Computed values

| Formula | Symmetry | Functional | Static εr | measured |
|---|---|---|---|---|
| B3 MgO | - | r²SCAN | 6 | MgO (periclase, Fm-3m): static permittivity 9.8 |
| enargite-type Cu3PS4 | - | r²SCAN | 10 | - |
| Ba3Lu4O9 | #146 | r2SCAN0 | 26 | - |
| CaV3O8 | #12 | r2SCAN+U, with HSE06's ε∞ | 19 | - |
| Ca2InTaO6 | P21/c | r²SCAN | 24 | static permittivity 24 (ceramic, at microwave frequency) |
| Rb2TeS4 | #14 | r2SCANh | 7 | - |
| CaMg2F6 | #12 | r²SCAN | 6 | - |
| BaSb2B2O7 | #155 | r²SCAN | 13 | - |
| CaInO(BO3) | #62 | r²SCAN | 10 | - |
| MgCd3S4 | P-43m | HSEsol | 8 | - |
| Mg2GaPN4 | Pmn21 | r²SCAN | 9 | - |
| Zr3SiO8 | #121 | r2SCANh | 20 | - |
| Rb2Ta4O11 | R-3c | r2SCANh | 45 | - |
| hexagonal perovskite Ba5Nb4O15 | - | r2SCANh | 71 | static permittivity 42 (powder, microwave dielectric resonator) |
| LaOSe | #64 | HSE06+D3 | 15 | - |
| CaNb2O4 | Pbcm | PBE0 | 11 | - |
| Cd3BeTe4 | #215 | HSEsol | 10 | - |
| Zn2SiS4 | #82 | r2SCANh | 8 | - |
| ZrSiO4 | #141 | r²SCAN | 12 | static permittivity 12 (tetragonal) |
| Sr3Ge2O7 | #14 | r2SCANh | 9 | - |
| BiSbTe3 | R3m | r2SCAN+rVV10 | 104 | - |
| Cd2Ge7O16 | #117 | HSE06 | 10 | - |
| AlSiCN | P3m1 | r²SCAN | 9 | - |
| Bi6WO12 | R-3 | HSE06 | 45 | - |
| CsSbAsS4 | P-1 | r2SCAN+rVV10 | 16 | - |
| PtS2 | #164 | HSE06+D3 | 18 | - |
| MgCdSi2P4 | #82 | r²SCAN | 11 | - |
| AgGa5S8 | #111 | HSE06 | 8 | - |
| Ca2Ta2O7 | #12 | r²SCAN | 9 | Ca2Ta2O7 (monoclinic weberite polytype): static permittivity 22.6 (ceramic, microwave frequency, corrected for porosity) |
| CsBa2Ta3O10 | P4/mmm | r2SCANh | 27 | - |
| MgBeSn2As4 | #82 | B3LYP | 13 | - |
| LaCu3Se3 | #162 | HSE06 | 15 | - |